Computed values

L12 Fe<sub>3</sub>Ga, +1.5% uniaxial strain along [001]
functional: PBEsol
volume: 11.7 Å^3/atom
lab value: unstrained Fe3Ga (Pm-3m): volume = 12.45 Å³/atom (diffraction)

orthorhombic ZnSiN2 (Pna21), -0.5% biaxial strain in the (001) plane
functional: PBEsol
elastic strain energy: 0.906 meV per atom
mean biaxial stress (tension positive): -2.338 GPa

Ti<sub>3</sub>NiPd<sub>2</sub>Ge<sub>3</sub> (Amm2)
functional: MACE-MPA-0 (machine-learned potential)
G<sub>VRH</sub>: 65.25 GPa
Young's modulus E in the Hill approximation: 170.4 GPa

MoCoSi (F-43m)
functional: r2SCAN
magnetic moment per atom: 0.30 μB per atom